1. Sn5S4Se (Immm), -2% biaxial strain in the (001) plane: PBE longest Se bond length in the first coordination shell 3.002 Å, lattice strain perpendicular to the (001) planes 1.474 %
2. rhombohedral Li1 Sb1 Te2 (R3m, No. 160): HSE06@PBE theoretical band gap 0.61 eV
3. cubic Pb2ScTaO6 (Fm-3m): PBE a 8.203 Å, D_calc 8.859 g/cc, average nearest-neighbor distance ⟨dNN⟩ 2.190 Å [measured: a = 8.136 Å (powder X-ray diffraction)]
4. Zr2CSn MAX phase, ε_[11-20] = +1.6%, uniaxial: r2SCAN density of electronic states g(E) within roughly 0.2 eV on either side of the Fermi level 0.371 states/eV per atom, E_strain 2.730 meV per atom, uniaxial stress (tension positive) 3.119 GPa